First-principles data

Task: estimate the GGA-PBEsol result for PtNi (P213).
Answer: electronic DOS in a window of about ±0.2 eV centered on the Fermi energy 1.482 states/eV per atom, spin polarization near EF -63.36 % and max. atomic spin moment ms 0.769 μ_B
When Ni0.5Pt0.5 (alloy, Fm-3m) is measured, the ordered moment is 0.28 μB (for Ni, magnetic diffuse neutron scattering).

Q: What does GGA-PBEsol give for AgTlGeF6 (F-43m, no. 216)?
A: The G_Hill is 7.64 GPa, the VRH-averaged elastic modulus E is 21.74 GPa, the c11 is 69.27 GPa, the c12 is 35.60 GPa and the c44 is 4.21 GPa.

Q: What does GGA-PBEsol give for FePt3Ni2 (P1, no. 1) (ordered P1 structure)?
A: The atomic volume is 13 Å³/atom.

Task: estimate the SCAN result for TaZn7 (Fm-3m) (+3% uniaxial strain along [111], other dimensions held).
Answer: theoretical E_gap 0.0 eV

Task: estimate the HSE06 hybrid DFT result for YAl3O6 (R-3, no. 148).
Answer: theoretical Eg (direct) 6.922 eV and direction-averaged hole mass mh (harmonic mean) 1.304 m_0

Q: What does HSE12 give for Rh2Sn3Pb (Fmm2, no. 42)?
A: The theoretical E_gap is 0.0 eV.

Task: estimate the r2SCAN+D3(BJ) result for AlBiO3 (C2/m) (+1% biaxial strain in the (001) plane).
Answer: theoretical E_gap 2.9 eV

Q: What does r2SCAN meta-GGA give for InTe2 (P-3m1, no. 164)?
A: The length of lattice vector a is 4.346 angstrom, the c-axis lattice parameter is 5.622 angstrom, the crystal density is 6.681 g/cm3, the average nearest-neighbour interatomic distance is 2.999 angstrom, the shortest Te–neighbor distance in the first coordination shell is 2.999 angstrom and the first-shell Te bond distance (max.) is 3.430 angstrom.

Task: estimate the GGA-PBEsol result for Zr2Ti5C3N4 (R3m) (+2.4% biaxial strain in the (0001) plane).
Answer: atomic volume 11 Å³/atom

Q: What does DSH give for NaTiSe4 (P21/c, no. 14)?
A: The theoretical E_gap is 1.9 eV.

Q: What does SevenNet-0 (machine-learned potential) give for Ca2LaRuO6 (C2/m, no. 12)?
A: The min. optical phonon freq. at Γ (imag. as negative) is 76.47 1/cm.

Task: estimate the PET-OMAD-S (machine-learned potential) result for LiHgBi (Cmcm, no. 63) (remark: doubtful: it includes the strain energy of another functional's geometry).
Answer: formation energy per atom -0.2 eV per atom

Q: What does GGA-PBEsol give for Ta8Ru (I4/mmm, no. 139) (+1.5% (100) biaxial strain)?
A: The atomic volume is 17 Å³/atom.

Task: estimate the GGA-PBEsol result for Rb2AgBiBr6 (Fm-3m, no. 225) ([111] axis strained uniaxially by +1%).
Answer: atomic volume 35 Å³/atom

Q: What does GGA-PBEsol give for Y2ScTiO6 (R-3, no. 148)?
A: The magnetization M is 0.1 Bohr magnetons per atom.

Task: estimate the r2SCAN meta-GGA result for GaAl3P3As (P3m1, no. 156).
Answer: bulk modulus B 86 GPa